* Mg2CdSeS2 (Cmc21): r2SCAN+rVV10 and r2SCAN elastic constant (C44) 16.0 GPa, elastic constant (C55) 15.9 GPa, elastic constant (C66) 17.3 GPa
* Na2TcBr6 (P2_1/c, monoclinic): r2SCAN+rVV10 (remark: without LO-TO splitting) highest zone-center phonon frequency 246 cm⁻¹
* IrAsSe (Pca2_1, orthorhombic), n-type carriers: HSE06+SOC Seebeck coefficient at 900 K (doping 1e+18 per cm³) -614 μV/K, Seebeck coefficient at 900 K (doping 1e+19 per cm³) -417 μV/K, Seebeck coefficient at 900 K (doping 1e+20 per cm³) -234 μV/K, Seebeck coefficient at 900 K (doping 1e+21 per cm³) -130 μV/K
* AgZnGaTe3 (Cm, monoclinic): r2SCAN+SOC (remark: The undoped crystal's own electrons and holes change the coefficient by 10 μV/K or more up to 10¹⁸ per cm³ at 600 K and up to 10¹⁹ at 900 K, and the second set's often at heavier doping and lower temperature too. Those values, of which some even have their sign reversed, hang on the gap, and on giving electrons and holes the same relaxation time. r2SCAN usually makes a gap too narrow. HSE06 gives these bands a gap of 0.83 eV) undoped Seebeck coefficient (best conducting, 300 K) -131 μV/K, undoped Seebeck coefficient (best conducting, 600 K) -74 μV/K, undoped Seebeck coefficient (best conducting, 900 K) -72 μV/K, undoped Seebeck coefficient (second, 300 K) -545 μV/K, undoped Seebeck coefficient (second, 600 K) -296 μV/K, undoped Seebeck coefficient (second, 900 K) -204 μV/K
* Cs2Pd3Se4 (Fmmm, orthorhombic), positive charge carriers (holes): HSE06+SOC highest power factor over relaxation time (300 K) 14 ×10¹⁰ W/(m K² s), highest power factor over relaxation time (600 K) 25 ×10¹⁰ W/(m K² s), highest power factor over relaxation time (900 K) 31 ×10¹⁰ W/(m K² s)
* Na2Cd3Br8 (C2/m, monoclinic), at 300 K: r2SCAN+rVV10 median free path (heat carriers) 12 nm, median speed (heat carriers) 1.3 km/s, median lifetime (heat carriers) 7.8 ps
* Gd3AlCrS7 (P1, triclinic): r2SCAN (remark: without LO-TO splitting) highest zone-center phonon frequency 480 cm⁻¹
* In2SnTeO8 (Cmmm, orthorhombic), at 300 K: r2SCAN lattice thermal conductivity (a) 26 W/(m K), lattice thermal conductivity (b) 13 W/(m K), lattice thermal conductivity (c) 26 W/(m K)
* AgNbO(SeO3)2 (Cmcm): r2SCAN+SOC (remark: The holes are so heavy that they may hop rather than move in bands, which the calculation assumes) undoped conductivity over relaxation time (900 K) 0.00035 ×10¹⁸ per Ω m s
* MnNiP (P-62m, hexagonal): r2SCAN highest mode slope 4.2 cm-1/GPa, highest mode Gruneisen parameter 1.58, least Gruneisen parameter of modes from 50 cm-1 1.2, bulk modulus 141 GPa
* SnGe2Si (I-42d, tetragonal): r2SCAN elastic constant (C11) 117 GPa, elastic constant (C12) 43.9 GPa, elastic constant (C13) 45.0 GPa, elastic constant (C33) 115 GPa, elastic constant (C44) 60.0 GPa, elastic constant (C66) 59.5 GPa
* Zr4ON3 (Cmmm, orthorhombic): r2SCAN computed band gap 0.00 eV
* PZT 20/80 (Pb5ZrTi4O15) (Cmm2, orthorhombic): HSE06 electronic permittivity 5.51, refractive index 2.35, birefringence 0.044, reflectance below the gap 0.162, electronic polarisability 48.0 Å³ per formula unit [experiment: PbZr0.2Ti0.8O3 (alloy, P4mm): refractive index = 2.607 (film, at 633 nm, prism coupling)]
* La3Cu3Sb4 (I-43d, cubic), antimony 3d core state, reference: antimony, in space group 166: r2SCAN binding energy from the valence band top 527.23 eV, binding energy shift -0.97 eV, initial state part of the shift -1.24 eV, screening part of the shift 0.26 eV
* CaSn2Te3 (Immm, orthorhombic): r2SCAN+rVV10 rms displacement at 298 K (Te, a) 0.107 Å, rms displacement at 298 K (Te, b) 0.109 Å, rms displacement at 298 K (Te, c) 0.105 Å
* CaGe(SO4)3 (R3c, rhombohedral): r2SCAN rms displacement along one axis at 0 K (Ca) 0.049 Å, rms displacement along one axis at 0 K (Ge) 0.035 Å, rms displacement along one axis at 0 K (S) 0.040 Å, rms displacement along one axis at 0 K (O) 0.063 Å
* lanthanum copper oxysulfide (LaCuOS) (P4/nmm, tetragonal), n-type carriers: r2SCAN+SOC Seebeck coefficient at 900 K (doping 1e+18 per cm³) -608 μV/K, Seebeck coefficient at 900 K (doping 1e+19 per cm³) -410 μV/K, Seebeck coefficient at 900 K (doping 1e+20 per cm³) -217 μV/K, Seebeck coefficient at 900 K (doping 1e+21 per cm³) -88 μV/K
* TaMnIrAl (F-43m, cubic), at 300 K: r2SCAN cubic forces at classical thermal displacements percent of harmonic 10, four phonon percent of heat carrying phonons scattering 3, tunnelling percent of conductivity 0.00
* Ag2ZnSnS4 (I-4): r2SCAN vibrational free energy (50 K) 32 meV/atom, vibrational free energy (100 K) 26 meV/atom, vibrational free energy (200 K) 3 meV/atom, vibrational free energy (298 K) -30 meV/atom, vibrational free energy (600 K) -173 meV/atom, vibrational free energy (1000 K) -422 meV/atom
* β-calcium chromite: r2SCAN+U rms displacement along one axis at 298 K (Ca) 0.065 Å, rms displacement along one axis at 298 K (Cr) 0.052 Å, rms displacement along one axis at 298 K (O) 0.064 Å
* Y4AgBiS8 (R3m, rhombohedral), positive charge carriers (holes): HSE06+SOC Seebeck coefficient at 300 K (doping 1e+18 per cm³) 570 μV/K, Seebeck coefficient at 300 K (doping 1e+19 per cm³) 372 μV/K, Seebeck coefficient at 300 K (doping 1e+20 per cm³) 177 μV/K, Seebeck coefficient at 300 K (doping 1e+21 per cm³) 40 μV/K
* FeP3O11 (C2/c), at 600 K: r2SCAN+U lattice thermal conductivity (a) 2.0 W/(m K), lattice thermal conductivity (b) 0.89 W/(m K), lattice thermal conductivity (c) 1.5 W/(m K)
* beta-Mn3Al9Si: r2SCAN mean linear thermal expansion at 300 K 11.9 ppm/K, mean linear thermal expansion from 300 to 1000 K 13.0 ppm/K, fully quasi harmonic thermal expansion at 300 K 12.6 ppm/K, electrons part of thermal expansion -0.1 ppm/K, mean Gruneisen parameter at 300 K 1.60, thermal pressure at 300 K 4.1 MPa/K
* NH4AgMoS4 (I-4, tetragonal), positive charge carriers (holes): r2SCAN+SOC (remark: The undoped crystal's own electrons and holes change the coefficient by 10 μV/K or more up to 10¹⁸ per cm³ at 900 K, and the second set's often at heavier doping and lower temperature too. Those values hang on the gap, and on giving electrons and holes the same relaxation time. r2SCAN usually makes a gap too narrow. HSE06 gives these bands a gap of 2.02 eV) Seebeck coefficient at 900 K (doping 1e+18 per cm³) 788 μV/K, Seebeck coefficient at 900 K (doping 1e+19 per cm³) 608 μV/K, Seebeck coefficient at 900 K (doping 1e+20 per cm³) 410 μV/K, Seebeck coefficient at 900 K (doping 1e+21 per cm³) 211 μV/K